Calculated properties

HSE06@PBE predicts that Hg substituting for Al in AlB3N4 in Pm (1 in 4) has a calculated largest spacing between adjacent energy levels near the Fermi level of 1.805 eV, a calculated ε(lowest unoccupied) − ε(highest occupied) of 1.084 eV, a total spin magnetic moment of the cell of 1 Bohr magnetons and a largest single-site spin moment (m_max) of 0.154 Bohr magnetons.
When In0.5Al0.5N (alloy, wurtzite, P63mc) is measured, the optical gap is 2.56 eV (film, sputtered on sapphire, degenerate n-type 10^20-10^21 cm-3, Burstein-Moss shifted). GGA-PBEsol gives carbon at the nitrogen position (next to 3 Al and 1 In) in monoclinic ordered In0.5Al0.5N in #8 (under +1% of biaxial strain in the (10-10) plane (on the ordered crystal's own axes), 1 in 16) a calculated largest spacing between adjacent energy levels near the Fermi level of 1.007 eV and a calculated ε(lowest unoccupied) − ε(highest occupied) of 0.000 eV.
HSE06+D3(BJ)-ATM predicts that orthorhombic Cd2GaTaP4 in #25 has a calculated largest spacing between adjacent energy levels near the Fermi level of 0.704 eV and a calculated ε(lowest unoccupied) − ε(highest occupied) of 0.704 eV.
GGA-PBE predicts that WN2 in Fd-3m has a calculated largest spacing between adjacent energy levels near the Fermi level of 0.686 eV and a calculated ε(lowest unoccupied) − ε(highest occupied) of 0.686 eV.
r²SCAN0 predicts that a neutral oxygen self-interstitial in cubic perovskite barium manganite (40-atom cell) has a calculated largest spacing between adjacent energy levels near the Fermi level of 2.421 eV, a calculated ε(lowest unoccupied) − ε(highest occupied) of 2.421 eV, a total spin magnetic moment of the cell of 0.000 Bohr magnetons and a largest single-site spin moment (m_max) of 2.599 Bohr magnetons.
PW91 gives a neutral tin-on-silicon antisite (next to 2 Ge, 1 Si and 1 Sn) in monoclinic SnSi2Ge3 in #8 (36-atom cell) a calculated largest spacing between adjacent energy levels near the Fermi level of 0.208 eV and a calculated ε(lowest unoccupied) − ε(highest occupied) of 0.208 eV.
In the lab, Li3PO4 (γ, Pnma) shows a band gap of 8.0 eV (single crystal). GGA-PBEsol predicts that beta-Li3PO4 in Pmn21 has a calculated largest spacing between adjacent energy levels near the Fermi level of 5.951 eV and a calculated ε(lowest unoccupied) − ε(highest occupied) of 5.951 eV.
In the lab, undoped CdTe (phase not stated) shows a band gap of 1.44 eV (298 K, one of two phases listed, phase not identified). SCAN predicts that silver at the cadmium position in tetragonal CdTe (cadmium telluride) in #119 (under +0.75% of biaxial strain in the (001) plane, 1 in 16) has a calculated largest spacing between adjacent energy levels near the Fermi level of 0.895 eV and a calculated ε(lowest unoccupied) − ε(highest occupied) of 0.000 eV.
DFT-LDA predicts that gallium at the silicon position (site 1 of 5) in monoclinic ordered Ge0.1Si0.9 in #8 (1 in 27) (remark: doubtful: the k-points may have missed a band edge, or a crossing of bands) has a calculated largest spacing between adjacent energy levels near the Fermi level of 0.410 eV and a calculated ε(lowest unoccupied) − ε(highest occupied) of 0.000 eV.
MS2 gives a neutral antimony vacancy defect in rhombohedral GaBAsSb in #160 (28-atom cell) a calculated largest spacing between adjacent energy levels near the Fermi level of 0.620 eV and a calculated ε(lowest unoccupied) − ε(highest occupied) of 0.000 eV.
HSEsol predicts that copper at the magnesium position (site 2 of 2) in rhombohedral ordered Mg0.6Zn0.4O in #166 (1 in 12) has a calculated largest spacing between adjacent energy levels near the Fermi level of 1.790 eV, a calculated ε(lowest unoccupied) − ε(highest occupied) of 0.000 eV, a total spin magnetic moment of the cell of 1 Bohr magnetons and a largest single-site spin moment (m_max) of 0.628 Bohr magnetons.
HSE06@PBE gives a neutral gallium-on-aluminum antisite in rhombohedral GaAlAsSb in #160 (28-atom cell) a calculated largest spacing between adjacent energy levels near the Fermi level of 0.640 eV and a calculated ε(lowest unoccupied) − ε(highest occupied) of 0.640 eV.
HSEsol gives a two-dimensional crystal of BiSbSe3 a calculated largest spacing between adjacent energy levels near the Fermi level of 1.114 eV and a calculated ε(lowest unoccupied) − ε(highest occupied) of 1.114 eV.
PBEsol+D3(BJ) gives antimony at the tin position in orthorhombic ordered Sn0.5Si0.5O2 in #65 (1 in 4) a calculated largest spacing between adjacent energy levels near the Fermi level of 1.019 eV and a calculated ε(lowest unoccupied) − ε(highest occupied) of 0.000 eV.
HSE06@PBE predicts that pyrite-type MgTe2 in Pa-3 has a calculated largest spacing between adjacent energy levels near the Fermi level of 1.764 eV and a calculated ε(lowest unoccupied) − ε(highest occupied) of 1.764 eV.
B3LYP predicts that a neutral gallium vacancy defect (site 2 of 2) in rhombohedral InGa2Al2N5 in #160 (30-atom cell) has a calculated largest spacing between adjacent energy levels near the Fermi level of 1.271 eV, a calculated ε(lowest unoccupied) − ε(highest occupied) of 0.820 eV, a total spin magnetic moment of the cell of 2.997 Bohr magnetons and a largest single-site spin moment (m_max) of 0.519 Bohr magnetons.
GGA-PBE predicts that rhombohedral ordered Ge0.75Si0.25 in #166 has a calculated largest spacing between adjacent energy levels near the Fermi level of 0.268 eV and a calculated ε(lowest unoccupied) − ε(highest occupied) of 0.268 eV.
GGA-PBE gives gold at the platinum position in trigonal Cs2PtC2 in #164 (1 in 6) (remark: doubtful: the moment doesn't fit the electron count, so bands are partly filled on this k-mesh) a calculated largest spacing between adjacent energy levels near the Fermi level of 0.986 eV and a calculated ε(lowest unoccupied) − ε(highest occupied) of 0.000 eV.
HSE predicts that a neutral hafnium vacancy defect (next to 5 S and 1 Se) in a sheet of ordered HfS1.5Se0.5 (36-atom cell) has a calculated largest spacing between adjacent energy levels near the Fermi level of 2.241 eV and a calculated ε(lowest unoccupied) − ε(highest occupied) of 2.241 eV.
Experiment gives H2CdO2 (P-3m1) a band gap of 4.45 eV (nanostructure, 40 nm, optical absorption). GGA-PBEsol predicts that indium at the cadmium position in monoclinic H2CdO2 in #8 (1 in 6) has a calculated largest spacing between adjacent energy levels near the Fermi level of 1.456 eV and a calculated ε(lowest unoccupied) − ε(highest occupied) of 0.000 eV.
PBE0 predicts that tetragonal lead titanium oxide in #99 has a calculated largest spacing between adjacent energy levels near the Fermi level of 3.594 eV and a calculated ε(lowest unoccupied) − ε(highest occupied) of 3.594 eV.
B3LYP gives GeSi5N8 in Pm a calculated largest spacing between adjacent energy levels near the Fermi level of 5.889 eV and a calculated ε(lowest unoccupied) − ε(highest occupied) of 5.889 eV.
GGA-PBEsol predicts that a neutral yttrium-on-scandium antisite in rhombohedral YScIn2N4 in #166 (32-atom cell) has a calculated largest spacing between adjacent energy levels near the Fermi level of 1.710 eV and a calculated ε(lowest unoccupied) − ε(highest occupied) of 1.710 eV.
SCAN predicts that rhombohedral MgScGaO4 in #160 has a calculated largest spacing between adjacent energy levels near the Fermi level of 3.983 eV and a calculated ε(lowest unoccupied) − ε(highest occupied) of 3.983 eV.